With PET-OMat-S+D3(BJ) (machine-learned potential), we obtain for monoclinic ordered In0.75Ga0.25Te0.25Se0.25S0.5 (space group Cm) a bulk modulus B<sub>0</sub> of 28 GPa.
With revTPSS, we obtain for CsH<sub>2</sub>N (space group Cm, no. 8) a calculated E<sub>gap</sub> of 2.17 eV.
With DFT (PBEsol), we obtain for ZnMg<sub>4</sub>O<sub>5</sub> (space group R-3m, no. 166) (remark: without LO-TO splitting) a highest-frequency Γ mode without LO–TO splitting of 661 1/cm.
Calculations on KNa2VSe4 (space group I-42m) with DFT (r2SCAN) (remark: doubtful) yield an average high-frequency dielectric constant of 4.801 and a directionally averaged long-wavelength refractive index of 2.191.
As measured, PbO2 (P42/mnm) has a volume of 13.88 Å³/atom (diffraction). Calculations on PbO<sub>2</sub> (space group Pnma, no. 62) with SevenNet-0 (machine-learned potential) yield a volume per atom of 14.1 A^3/atom.
With WC, we obtain for K2Li2HfSe4 (space group C2/m) (remark: doubtful) a directionally averaged hole effective mass (harmonic mean) of 0.504 m₀.
Experiment gives BiFeO3 (perovskite) a saturation moment per atom of 0.01 μB (in a saturating field, 5 K, weak ferromagnetism of canted antiferromagnet, epitaxial film, SQUID magnetometry). With PBEsol0, we obtain for rhombohedral BiFeO3 (space group R3c) (-3% biaxial strain in the (0001) plane) a total magnetic moment per atom of 0.00 μB per atom.
Calculations on Ga<sub>9</sub>Mo<sub>2</sub>Ti (space group Fmmm, no. 69) (in the unit cell of TiMo<sub>2</sub>Al<sub>9</sub>) with HSEsol yield an average DOS within approximately ±0.4 eV of the Fermi level of 0.275 states/eV per atom.
Calculations on VTi<sub>3</sub>CN<sub>3</sub> (space group Pmm2, no. 25) with AM05 yield an average DOS within approximately ±0.2 eV of the Fermi level of 0.442 states/eV per atom.
With DFT (r2SCAN), we obtain for Ga<sub>2</sub>InB<sub>2</sub>P<sub>5</sub> (space group R3m, no. 160) a formation enthalpy of -0.14 eV atom⁻¹.
With HSEsol, we obtain for Ni<sub>2</sub>Pt<sub>3</sub>Co<sub>3</sub> (space group Fmmm, no. 69) a total magnetic moment per atom of 1.19 μB per atom.
Calculations on AlZn<sub>2</sub>MgCa (space group I-4m2, no. 119) (+1.5% isotropic strain within the (001) plane) with hybrid DFT (HSE06) yield a volume per atom of 21.5 A^3/atom.
With MACE-MPA-0 (machine-learned potential), we obtain for Zr4GaSi (space group I422) a second-order elastic constant C<sub>44</sub> of 76.72 GPa, a ν<sub>H</sub> of 0.268, an isotropic aggregate V<sub>P</sub> of 5.365 km s⁻¹, a transverse sound velocity v<sub>t</sub> of the polycrystalline aggregate of 3.020 km s⁻¹ and a θ<sub>D</sub>^el of 369.9 K.
Calculations on ScZrW4 (space group F-43m) (-2.25% biaxial strain in the (111) plane) with vdW-DF3-opt2 yield an average DOS within approximately ±0.2 eV of the Fermi level of 0.667 states/eV per atom, a strain energy of 21.14 meV atom⁻¹ and an average in-plane stress (tensile positive) of -8.432 GPa.
In the lab, WNiO4 (P2/c) shows an ordered moment of 2.25 μB (for Ni, by neutron diffraction, on a single crystal). Calculations on monoclinic WNiO<sub>4</sub> (+3% isotropic strain within the (100) plane) with hybrid DFT (HSE06) (remark: not the ground state) yield a largest on-site spin moment of 1.767 Bohr magnetons, a strain energy of 16.75 meV atom⁻¹ and an average in-plane stress (tensile positive) of 8.322 GPa.
With DFT (r2SCAN), we obtain for BaSnF6 (space group R-3m, no. 166) (-2% uniaxial strain along [11-20]) a mean transverse normal strain of 0.633 %.
Calculations on Sn<sub>7</sub>C (space group Pmm2, no. 25) with DFT (r2SCAN) yield a volume per atom of 29.6 A^3/atom.
With PET-OMat-S (machine-learned potential), we obtain for ZnHgMgSe<sub>3</sub> (space group Pmm2, no. 25) a volume per atom of 27.0 A^3/atom.
With hybrid DFT (HSE06), we obtain for Al<sub>2</sub>Ga<sub>4</sub>PSb<sub>5</sub> (space group P3m1, no. 156) a calculated smallest valence-to-conduction band gap at the same k-point of 0.482 eV.
Calculations on trigonal ordered BeHg0.5Zn0.5Te2 (space group P3m1) with PET-OMat-S+D3(BJ) (machine-learned potential) (remark: without LO-TO splitting) yield a highest-frequency Γ mode without LO–TO splitting of 492 1/cm.
With r²SCAN+rVV10, we obtain for RuTaP (space group F-43m, no. 216) a formation enthalpy of -0.59 eV atom⁻¹.
Calculations on Na<sub>2</sub>H<sub>2</sub>ClF<sub>3</sub> (space group Pm, no. 6) (+3% isotropic strain within the (001) plane) with DFT (PBEsol) (remark: without LO-TO splitting) yield a highest-frequency Γ mode without LO–TO splitting of 2088 1/cm.
Calculations on Ga<sub>2</sub>In<sub>4</sub>As<sub>3</sub>Sb<sub>3</sub> (space group P3m1, no. 156) (uniaxially strained by -0.5% along [1-100]) with DFT (r2SCAN) yield a strain energy of 0.162 meV atom⁻¹ and an applied uniaxial stress (σ > 0 for tension) of -0.350 GPa.
With DFT (r2SCAN), we obtain for NiRh<sub>2</sub>YB (space group P4/mmm, no. 123) a cell parameter a of 4.180 Å, a lattice parameter c of 3.973 Å, a density ρ of 8.714 g/cm³, a mean nearest-neighbour distance of 2.207 Å, a d<sub>min</sub>(Y–first shell) of 2.883 Å and a maximum first-shell bond length around yttrium of 2.955 Å.